{"compound": "brownmillerite Sr2In2O5", "space_group": "Ima2", "system": "-0.5% uniaxial strain along [010]", "method": "HSE06", "average volume per atom [Å^3/atom]": 15.6, "measured": "unstrained Sr2In2O5 (Ima2): volume = 15.46 Å³/atom (diffraction)"}
{"compound": "RhAgPtNiAl4", "space_group": "Pmmm", "method": "HSE06", "formation energy from the elements [eV/atom]": -0.77}